Calculated properties

## IrSi(010) surface in P21/c, 20.5 Å thin film
rev-vdW-DF2 results
E_vac − EF: 4.9 eV
expt.: IrSi (Pnma): work function = 5.08 eV (photoemission in UHV)

## Ir2Fe2O7 in Fd-3m
PET-OMat-S (machine-learned potential) results
remark: not the ground state
bulk modulus B0: 191 GPa

## ordered Si0.25Ge0.75S in C2
rev-vdW-DF2 results
remark: doubtful: the cell and its end members may not have kept one structure
alloy formation enthalpy from the Imma parent compounds SiS and GeS: 2.707 meV/atom

## Pt2ZrHf2Se10 in Cm
PET-MAD-S 1.6+D3(BJ) (machine-learned potential) results
bulk modulus B0: 28 GPa

## Sr2In in P31m, Mg substituting for In (6-fold site), 1 in 9
DFT (PBEsol) results
substitutional energy: 1.2 eV

## Sr2TeH2 in I4/mmm
r2SCAN meta-GGA results
harmonic average of the effective mass of holes over crystal directions: 0.645 m₀

## Cr5TlS8 in C2/m, neutral missing Cr atom (site 3 of 3), simulation box of 28 atoms
r2SCAN meta-GGA results
remark: not the ground state
total magnetic moment per cell: 24 Bohr magnetons
highest spin moment of any atom: 2.841 Bohr magnetons

## GaAg3Pd4 in I4/mmm
HSE06 hybrid DFT results
remark: doubtful: it includes the strain energy of another functional's geometry
formation energy per atom: -0.4 eV/atom

## InAgLaMg in F-43m, Cd on the In site, 1 out of 8
HSE06 hybrid DFT results
substitutional energy: 0.2 eV

## IrB(010) surface in Pnma, 7.6 Å thin film
DFT (PBEsol) results
electronic DOS in a window of about ±0.2 eV centered on the Fermi energy: 0.242 states/eV per atom

## RbGeSbBr6 in P312
HSE06 hybrid DFT results
theoretical Eg: 3.4 eV

## Pd2PtCo3, (100) slab, slab thickness of about 11 Å, surface indexed in the ordered cell
r2SCAN meta-GGA results
theoretical Eg: 0.0 eV